Calculated properties

Q: What does PBEsol give for Al2AsSb [P3m1]?
A: The volume is 26 Å3/atom.

Task: estimate the r2SCAN result for Cu$_{4}$TiTe$_{4}$ (copper titanium telluride) [I$\bar{4}$2m] (+1.5% uniaxial strain along [110]).
Answer: volume 24 Å3/atom

Q: What does r2SCAN give for intermetallic MgYCu$_{2}$ [P6$_{3}$/mmc]?
A: The volume is 19 Å3/atom.

Q: What does HISS give for ScNi5 [F-43m] (+1.6% biaxial strain in the (111) plane)?
A: The volume is 12 Å3/atom.
When unstrained ScNi5 (P6/mmm) is measured, the volume is 12.34 Å³/atom (diffraction).

Task: estimate the PBEsol result for BaSiTeO$_{6}$ [P$\bar{6}$c2].
Answer: volume 14 Å3/atom

Task: estimate the r2SCAN result for intermetallic SrRhSn [P4/nmm].
Answer: volume 26 Å3/atom

Task: estimate the r2SCAN result for defect chalcopyrite Ga$_{2}$ZnTe$_{4}$ [I$\bar{4}$].
Answer: volume 31 Å3/atom

Q: What does HSE06 give for Pd$_{2}$CaAsP$_{3}$ [Imm2] (+1.2% biaxial strain in the (001) plane)?
A: The volume is 20 Å3/atom.

Q: What does r2SCAN give for MgO (magnesium oxide) [P4$_{2}$/mnm]?
A: The volume is 12 Å3/atom.
When MgO (Fm-3m) is measured, the volume is 9.35 Å³/atom (300 K, diffraction).

Task: estimate the r2SCAN result for Al$_{3}$Ti$_{6}$CN$_{2}$ [Cm].
Answer: volume 13 Å3/atom

Q: What does LDA give for GeSi$_{3}$ [I$\bar{4}$2d] (+1.5% uniaxial strain along [100])?
A: The volume is 20 Å3/atom.

Task: estimate the r2SCAN result for SrZnO$_{2}$ (strontium zinc oxide) [R$\bar{3}$m].
Answer: volume 19 Å3/atom
Experimentally, SrZnO2 (Pnma) has a volume of 13.90 Å³/atom (diffraction).